{"compound": "NiZnGe", "space_group": "F-43m", "method": "r²SCAN", "bulk modulus [GPa]": 127}
{"compound": "TiNiB2", "space_group": "Pnma", "method": "GGA-PBE", "bulk modulus [GPa]": 237}
{"compound": "Sr2Au2ZnAs", "space_group": "Pmma", "method": "r²SCAN", "bulk modulus [GPa]": 56}
{"compound": "W2CrReB4", "space_group": "Pmm2", "method": "r²SCAN", "bulk modulus [GPa]": 328}
{"compound": "EuAgBi", "space_group": "Pnma", "method": "r²SCAN", "bulk modulus [GPa]": 46}
{"compound": "K3AgAu2Bi2", "space_group": "Pm", "method": "r2SCAN+rVV10", "bulk modulus [GPa]": 18}
{"compound": "ordered TlAgTe0.5S0.5", "space_group": "Pm", "method": "r2SCAN+rVV10", "bulk modulus [GPa]": 38}
{"compound": "RbSiON", "space_group": "Iba2", "method": "r²SCAN", "bulk modulus [GPa]": 64}
{"compound": "ordered TlAgI0.5Cl1.5", "space_group": "Fmm2", "method": "r2SCAN+rVV10", "bulk modulus [GPa]": 29}
{"compound": "NaCaScF6", "space_group": "P3", "method": "r²SCAN", "bulk modulus [GPa]": 93}
{"compound": "YbMgGe", "space_group": "P-62m", "method": "r²SCAN", "bulk modulus [GPa]": 57}
{"compound": "ScReC2", "space_group": "P63/mmc", "method": "GGA-PBE", "bulk modulus [GPa]": 274}
{"compound": "Na2CuAs", "space_group": "Cmcm", "method": "r²SCAN", "bulk modulus [GPa]": 34}
{"compound": "CaB6", "space_group": "Pm-3m", "method": "GGA-PBE", "bulk modulus [GPa]": 150, "experiment": "bulk modulus = 170 GPa (powder, synchrotron XRD in a diamond anvil cell at room temperature)"}
{"compound": "GdWP", "space_group": "P-62m", "method": "r²SCAN", "bulk modulus [GPa]": 142}
{"compound": "Cu5AuSi", "space_group": "R-3m", "method": "r²SCAN", "bulk modulus [GPa]": 144}
{"compound": "Lu2Sc2Ni2C5", "space_group": "Pmm2", "method": "r²SCAN", "bulk modulus [GPa]": 157}
{"compound": "Na2Te2O5", "space_group": "C2/c", "method": "r2SCAN+rVV10", "bulk modulus [GPa]": 40}
{"compound": "Ta2CoC", "space_group": "P63/mmc", "method": "r²SCAN", "bulk modulus [GPa]": 219}
{"compound": "Tl2Hg2CdTe4", "space_group": "Cc", "method": "r2SCAN+rVV10", "bulk modulus [GPa]": 27}
{"compound": "NaTi2Cd2C", "space_group": "P63/mmc", "method": "r²SCAN", "bulk modulus [GPa]": 67}
{"compound": "MnAlSi", "space_group": "I4mm", "method": "r²SCAN", "bulk modulus [GPa]": 189}
{"compound": "GdMnB4", "space_group": "Cmmm", "method": "r²SCAN", "bulk modulus [GPa]": 191}
{"compound": "ramsdellite-type TiO2", "system": "without spin polarization", "method": "r2SCAN+U", "bulk modulus [GPa]": 91, "experiment": "TiO2 (Pnma): bulk modulus = 309 GPa (quasi-hydrostatic compression in a laser-heated diamond anvil cell)"}
{"compound": "Zr4Ti3W5", "space_group": "Amm2", "method": "GGA-PBE", "bulk modulus [GPa]": 162}
{"compound": "LuF3", "space_group": "Pnma", "method": "r²SCAN", "bulk modulus [GPa]": 80}
{"compound": "LuOsB2", "space_group": "Pnma", "method": "r²SCAN", "bulk modulus [GPa]": 230}
{"compound": "CaCd2S3", "space_group": "P-3m1", "method": "r2SCAN+rVV10", "bulk modulus [GPa]": 77}
{"compound": "Ti2Al5Si", "space_group": "I-4m2", "method": "r²SCAN", "bulk modulus [GPa]": 119}
{"compound": "YbMnB4", "space_group": "P4/mmm", "method": "r²SCAN", "bulk modulus [GPa]": 165}
{"compound": "GdMgPt", "space_group": "P-62m", "method": "r²SCAN", "bulk modulus [GPa]": 88}
{"compound": "TmRhBi", "space_group": "P-62m", "method": "r²SCAN", "bulk modulus [GPa]": 111}